Computed values

Compound	Symmetry	Case	expt.	Theory	Remark	Result
B2 PdCu	Pm-3m	Hf substituting for Pd, 1 in 16	-	HSE06	doubtful: the average over energy may be far from the value at the Fermi level itself, and can even change the other way	density of states N(E) averaged over approximately EF ± 0.4 eV 0.204 states/eV per atom
Ti6SnSb2 (10-10) surface	P-62m, no. 189	12.4 Å thick layer	-	HSE06	-	computed band gap 0.00 eV
hexagonal Gd2O3	P-3m1	As substituting for O (4-fold site), 1 in 18	-	PBEsol	-	cell parameter a 3.781 Å; cell length c 5.945 Å; average nearest-neighbor distance at the 4-coordinate dopant site 2.713 Å; change in cell volume per atom 6.306 %
LaY2In	I-4m2, no. 119	neutral lanthanum vacancy defect, 36-atom host supercell, chemical potentials taken from the elemental phases	-	PET-MAD-S 1.6 (machine-learned potential)	-	formation energy E_f 1.13 eV
Y2RhNiAl	Imm2, no. 44	-	-	PET-OMat-S (machine-learned potential)	without LO-TO splitting	highest optical phonon frequency at Γ 307 cm^-1
EuAu2Ge2 (100) surface	I4/mmm, no. 139	6.6 Å thick layer	-	PET-OMat-S (machine-learned potential)	-	surface energy γ 0.70 J m-2
Ta3NbRu5Co	Cm, no. 8	-	-	r2SCAN	-	density ρ 13.27 g cm⁻³; average nearest-neighbor distance 2.604 Å; cell parameter a 14.21 Å; lattice constant b 4.204 Å; cell length c 5.356 Å; β angle of the conventional unit cell 110.2 °
La2Au4AgGa3	C222, no. 21	indium at the gold position (site 2 of 3), 1/12 substitution	-	PBEsol	-	substitution energy 0.28 eV
Ba3W2O9	R-3c	Gd substituting for Ba, 1 in 6	-	HSE06	-	computed maximum bandgap in the neighbourhood of the Fermi energy 3.759 eV; computed energy of the lowest unoccupied state relative to the highest occupied state 1.102 eV; net μ_spin per cell 6 μ_B; largest atomic spin magnetic moment 6.944 μ_B
HgZnSTe	P63mc, no. 186	selenium at the tellurium position, 1/8 substitution	-	TM	doubtful: it includes the strain energy of another functional's geometry	substitution energy -0.35 eV
Mg2Cu3Ga	P63/mmc	Hg substituting for Ga, 1 in 6	-	LDA	doubtful: it includes the strain energy of another functional's geometry	substitution energy 0.19 eV
InAl4N5 (100) surface	I-4, no. 82	3.5 Å thick layer	Al0.8In0.2N (alloy, P63mc): band gap 4.44 eV (film, in the basal plane, 300 K, spectroscopic ellipsometry)	MGGAC	-	computed band gap 1.04 eV
fluorite-type CoSi2	Fm-3m	W substituting for Si, 1 in 16	-	HSE06	-	density of states N(E) averaged over approximately EF ± 0.4 eV 0.269 states/eV per atom
VCu3O6	Cmc21	-	-	PET-OMat-S (machine-learned potential)	without LO-TO splitting	highest optical phonon frequency at Γ 867 cm^-1
CsRbAuCl	R3m, no. 160	-	-	r2SCAN+D3(BJ)	-	formation energy -1.25 eV per atom
HfGeSiN4	I212121, no. 24	neutral antisite germanium on the silicon sublattice, 28-atom host supercell, chemical potentials taken from the elemental phases	-	PBEsol	-	formation energy E_f 2.56 eV